When La8V7SbO32 (space group P1) (no spin) is calculated with HSE06, the volume is 14.1 Å³ per atom.

We ran r²SCAN+rVV10 on tetragonal Er4ZnIn3 (space group #123) and found that its volume is 24.0 Å³ per atom.

We ran r²SCAN+rVV10 on tetragonal zircon BiVO4 (space group I41/amd) and found that its volume is 14.2 Å³ per atom. When it is measured, the volume is 14.63 Å³/atom (diffraction).

When monoclinic LuAl31Sb16P16 (space group #5) is calculated with HSEsol, the volume is 24.3 Å³ per atom.

When tetragonal NaHf4N5 (space group #87) is calculated with r2SCAN, the volume is 11.6 Å³ per atom.

We ran r2SCAN on Pt9Ag17Cd (space group R3m) (no spin) and found that its volume is 16.4 Å³ per atom.

We ran r2SCAN on Ca3Pd2AsP2 (space group Cmcm) and found that its volume is 20.7 Å³ per atom.

We ran r2SCAN on orthorhombic Mg56Si7N48Te (space group #22) and found that its volume is 11.5 Å³ per atom.

When rhombohedral ordered Ga0.5Al1.5O3 (space group #148) is calculated with r2SCAN, the volume is 8.8 Å³ per atom.

When Bi4Te5S (space group R-3m) is calculated with r²SCAN+rVV10, the volume is 33.6 Å³ per atom.

When monoclinic Rb3ReN3 (space group #14) is calculated with r2SCAN, the volume is 21.9 Å³ per atom.

We ran r2SCAN on rhombohedral Hf5Ga2C3 (space group #166) and found that its volume is 15.5 Å³ per atom.

We ran r2SCAN on triclinic Hf20Zr4C16Br (space group #1) (NM calculation) and found that its volume is 15.1 Å³ per atom.

When orthorhombic Co3Ga2Ge (space group #65) is calculated with r2SCAN, the volume is 11.7 Å³ per atom.

We ran r2SCAN on orthorhombic Ti2NbSn (space group #63) and found that its volume is 18.0 Å³ per atom.

We ran r²SCAN+rVV10 on orthorhombic ordered Bi2Se1.5S1.5 (space group #26) and found that its volume is 26.6 Å³ per atom.

When monoclinic FeVTe2 (space group #14) is calculated with r2SCAN, the volume is 25.1 Å³ per atom.

We ran r2SCAN on triclinic Y3Ru(PO4)4 (space group #1) and found that its volume is 11.2 Å³ per atom.

When hexagonal Au2Bi3 (space group #194) is calculated with r²SCAN+rVV10, the volume is 27.0 Å³ per atom.

When orthorhombic CdIn2GeN4 (space group #31) is calculated with r2SCAN, the volume is 14.3 Å³ per atom.

When triclinic Cu15VMo8O32 (space group #1) is calculated with r2SCAN, the volume is 14.0 Å³ per atom.

We ran r²SCAN+rVV10 on rhombohedral In2BiTe (space group #166) and found that its volume is 29.8 Å³ per atom.

When hexagonal Ni5P2 (space group #185) is calculated with r2SCAN, the volume is 10.6 Å³ per atom.

When monoclinic La2MgNbO6 (space group #14) is calculated with r2SCAN, the volume is 12.8 Å³ per atom.

We ran r2SCAN on Ca3WO6 (space group P21/c) and found that its volume is 12.8 Å³ per atom. In experiments on it, the volume is 12.91 Å³/atom (diffraction).

We ran r2SCAN on cubic Ti3TlC (space group #221) and found that its volume is 15.3 Å³ per atom.

When LaSbO3 (space group P21/m) is calculated with r2SCAN, the volume is 16.1 Å³ per atom.

When rhombohedral ZnHf(BO3)2 (space group #148) is calculated with r²SCAN+rVV10, the volume is 9.7 Å³ per atom.

We ran PBEsol on orthorhombic Hf4BN2 (space group #63) and found that its volume is 13.3 Å³ per atom.

We ran r2SCAN on monoclinic KLiZnP2O7 (space group #14) and found that its volume is 13.3 Å³ per atom. Experimentally, KLiZnP2O7 (Pmc21) has a volume of 13.45 Å³/atom (diffraction).

When Th6Mn23-type Zr6Fe23 (space group #225) is calculated with r2SCAN, the volume is 14.0 Å³ per atom. Experiment gives it a volume of 13.77 Å³/atom (diffraction).

When tetragonal In2BiP (space group #122) is calculated with r²SCAN+rVV10, the volume is 31.0 Å³ per atom.